We ran r2SCAN+rVV10 on the (100) surface of CsCl-type RuZr and found that its work function is 3.4 eV.

When the (110) surface of perovskite AlSc3N is calculated with r2SCAN meta-GGA, the work function is 2.7 eV.

We ran DFT (PBE) on the (111) surface of CrB-type yttrium monosilicide and found that its work function is 3.6 eV.

When the (101) surface of tetragonal Ni2BaP2 [I4/mmm] (no spin) is calculated with DFT (PBE), the work function is 4.1 eV.

When the (130) surface of orthorhombic thorium digermanide [Cmcm] is calculated with r2SCAN meta-GGA, the work function is 3.9 eV.

When the (0001) surface of NaNb2Se4 [P-3m1] is calculated with r2SCAN meta-GGA, the work function is 5.6 eV.

We ran DFT (PBE) on the (10-10) surface of hexagonal SnIrLa [P-62m] and found that its work function is 2.8 eV.

When the (103) surface of tetragonal AlOs2B2 [I4/mmm] is calculated with DFT (PBE), the work function is 4.6 eV.

We ran r2SCAN meta-GGA on the (001) surface of tetragonal Ru2ScY2 [I4/mmm] and found that its work function is 2.9 eV.

When the (101) surface of MnP-type tungsten phosphide is calculated with DFT (PBE), the work function is 4.7 eV.

When the (110) surface of cubic CuRaSi [P2_13] is calculated with r2SCAN meta-GGA, the work function is 2.0 eV.

When the (321) surface of tetragonal MoTi4SiSb2 [I4/mcm] is calculated with r2SCAN meta-GGA, the work function is 4.1 eV.

We ran DFT (PBE) on the (0001) surface of hexagonal PtKSb [P6_3/mmc] and found that its work function is 1.8 eV.

When the (100) surface of L10 NiZn [P4/mmm] (no spin) is calculated with DFT (PBE), the work function is 4.0 eV.

We ran DFT (PBE) on the (001) surface of YSn2 [Cmcm] and found that its work function is 3.8 eV.

We ran r2SCAN meta-GGA on the (001) surface of orthorhombic CdPd2Ba2 [Immm] and found that its work function is 2.0 eV.

We ran r2SCAN meta-GGA on the (0001) surface of trigonal Hg2Ti2O [P-3m1] and found that its work function is 4.5 eV.

When the (110) surface of CsCl-type ReTi is calculated with DFT (PBE), the work function is 4.6 eV.

We ran r2SCAN meta-GGA on the (10-1) surface of monoclinic NiRaSi [C2/m] (no spin) and found that its work function is 3.0 eV.

When the (110) surface of cubic ZnBePt2 [Fm-3m] is calculated with DFT (PBE), the work function is 5.1 eV.

When the (110) surface of Mo (Im-3m) is measured, the work function is 4.95 eV ((110) face). When the (110) surface of molybdenum is calculated with DFT (PBE), the work function is 4.5 eV.

When the (010) surface of orthorhombic Yb3GeO [Pnma] is calculated with r2SCAN+rVV10, the work function is 2.8 eV.

We ran r2SCAN+rVV10 on the (001) surface of tetragonal Nb8Ba3O13 [I4/mmm] and found that its work function is 1.2 eV.

We ran r2SCAN meta-GGA on the (041) surface of Mg3Pd5 [Pbam] and found that its work function is 4.3 eV.